Simulation summary

Calculations on Br1 Cl1 Tl2 (No. 225) with r2SCAN+rVV10 yield a volume of 29.1 Å3/atom.

With r2SCAN+rVV10, we obtain for Bi2 Cl1 Cr1 S4 (No. 12) a volume of 21.9 Å3/atom.

In the lab, BaHgSn (P63/mmc) shows a volume of 33.17 Å³/atom (diffraction). With r2SCAN+rVV10, we obtain for BaHgSn (P63/mmc) a volume of 33.4 Å3/atom.

With HSE06+D3, we obtain for Ga1 H2 N1 (No. 156) a volume of 10.0 Å3/atom.

Calculations on Au1 Ge1 (No. 194) with r2SCAN yield a volume of 19.6 Å3/atom.

In experiments on P2 Si1 (Pa-3), the volume is 15.28 Å³/atom (diffraction). With r2SCAN, we obtain for P2 Si1 (No. 58) a volume of 16.1 Å3/atom.

With PBEsol, we obtain for Ba1 Pt5 Si1 (No. 123) a volume of 17.4 Å3/atom.

With r2SCAN, we obtain for Ge1 Nb1 Tc2 (No. 63) a volume of 14.9 Å3/atom.

Calculations on P2 Th1 Y1 (No. 166) with r2SCAN yield a volume of 24.1 Å3/atom.

Calculations on Li5 Na1 Sn2 (No. 160) with PBEsol yield a volume of 19.0 Å3/atom.

Calculations on Re1 Ta2 Tc1 (No. 225) with r2SCAN yield a volume of 16.1 Å3/atom.

With r2SCAN, we obtain for Tc4 W1 (No. 87) a volume of 14.7 Å3/atom.

Measurements on Pt1 Sn1 Sr1 (Pnma) find a volume of 23.97 Å³/atom (diffraction). With r2SCAN, we obtain for Pt1 Sn1 Sr1 (No. 62) a volume of 24.4 Å3/atom.

Calculations on Na1 O6 Sc1 Ti2 (No. 11) with HSE06 yield a volume of 10.3 Å3/atom.

Calculations on As2 Ir2 K1 (No. 139) with r2SCAN yield a volume of 21.7 Å3/atom.

When K2 Ni3 S4 (Fddd) is measured, the volume is 20.80 Å³/atom (diffraction). With r2SCAN, we obtain for K2 Ni3 S4 (No. 70) a volume of 20.8 Å3/atom.

In experiments on CaSiN2 (Pbca), the volume is 12.11 Å³/atom (150 K, diffraction). With r2SCAN, we obtain for orthorhombic CaSiN2 a volume of 12.1 Å3/atom.

Calculations on Cs1 Sb1 Sn1 (No. 19) with r2SCAN+rVV10 yield a volume of 44.8 Å3/atom.

Calculations on Na2 O3 Ti1 (No. 148) with r2SCAN yield a volume of 11.1 Å3/atom.

In the lab, C4H5O2N3 (P1) shows a volume of 9.69 Å³/atom (105 K, diffraction). With HSE06+D3, we obtain for C4H5O2N3 (P1) a volume of 9.2 Å3/atom.

With r2SCAN, we obtain for B4 Lu1 Y1 (No. 191) a volume of 11.6 Å3/atom.

When As1 Cu1 Mg1 (P4/nmm) is measured, the volume is 16.31 Å³/atom (diffraction). With r2SCAN, we obtain for As1 Cu1 Mg1 (No. 129) a volume of 16.4 Å3/atom.

Calculations on F6 Li2 Ni1 (No. 162) with r2SCAN+U yield a volume of 9.4 Å3/atom.

Calculations on Pt3 Sb4 Zr3 (No. 220) with r2SCAN yield a volume of 21.1 Å3/atom.

Calculations on S4 Si1 Sn2 (No. 4) with r2SCAN+rVV10 yield a volume of 24.4 Å3/atom.

With r2SCAN+rVV10, we obtain for Bi6 Br1 Ni1 (No. 12) (non-spin-polarized) a volume of 31.1 Å3/atom.

With r2SCAN+rVV10, we obtain for Al3 Pt2 Zn1 (No. 224) a volume of 17.0 Å3/atom.

Calculations on CaAuCl3 (P2/m) with PBE0 yield a volume of 31.3 Å3/atom.

With rev-vdW-DF2, we obtain for Cu2GeTe3 (Pm) a volume of 24.3 Å3/atom.

With r2SCAN, we obtain for LuYPd2 (Fm-3m) a volume of 20.7 Å3/atom.

Calculations on Ba1 Ca1 Nb4 O8 (No. 13) (non-spin-polarized) with r2SCAN yield a volume of 13.4 Å3/atom.

Calculations on Ac3 Ga1 O6 (No. 36) with r2SCAN yield a volume of 17.4 Å3/atom.